Calculated properties

compound  symmetry  case  theory  result  experimental value
tetragonal YC₂  I4/mmm  -  PBEsol+SOC  average volume per atom 13.5 Å³ per atom  volume = 13.95 Å³/atom (diffraction)
BClBrI  P2₁/m  (010) plane strained biaxially by +0.5%  HSE06+D3  longest Cl–X distance (X = first-shell neighbor) 1.728 Å  -